[PET-OMat-S (machine-learned potential)] orthorhombic FeMnNi₅Pd [Amm2, #38], -1.5% biaxial strain in the (001) plane: volume per atom = 11.7 Å^3/atom
[GGA-PBEsol] monoclinic B₂CoFe [P2₁/m, #11], +1.2% biaxial strain in the (010) plane (remark: doubtful: the average over energy may be far from the value at the Fermi level itself, and can even change the other way): DOS near EF (about ±0.2 eV) = 0.489 states/eV per atom
[PET-OMAD-S+D3(BJ) (machine-learned potential)] Te-I (remark: doubtful: this method may have relaxed the cell to another structure than the given one): volume per atom = 29.7 Å^3/atom; vs expt.: volume 33.99 Å³/atom (diffraction)
[PET-OMAD-S (machine-learned potential)] η-AuSn4 [Ccce]: formation enthalpy = -0.11 eV atom⁻¹; vs expt.: AuSn4 (Aea2): formation enthalpy -0.0819 eV per atom (by solution calorimetry)
[GGA-PBEsol] orthorhombic FeO₆RuSb₂ [Pmm2, #25] (remark: doubtful): formation enthalpy = -1.02 eV atom⁻¹
[HSE06] rutile FeF2 [P42/mnm], +2% biaxial strain in the (001) plane, other dimensions held: calculated minimum vertical band gap = 3.864 eV, highest spin magnetic moment among all atomic sites = 3.733 μ_B; vs expt.: unstrained FeF2 (rutile, P42/mnm): ordered moment 4.05 μB (powder, for Fe, neutron diffraction)
[PBE+D3] nitratine (NNaO₃), +2.4% biaxial strain in the (0001) plane, other dimensions held: strain energy per atom = 3.807 meV per atom, ⟨σ∥⟩ (tension positive) = 1.850 GPa
[LAK] Y2FeAlO6 [Fm-3m], at 10 GPa: DOS near EF (about ±0.2 eV) = 0.398 states/eV per atom, spin polarisation near the Fermi level = -100 %, highest spin magnetic moment among all atomic sites = 0.881 μ_B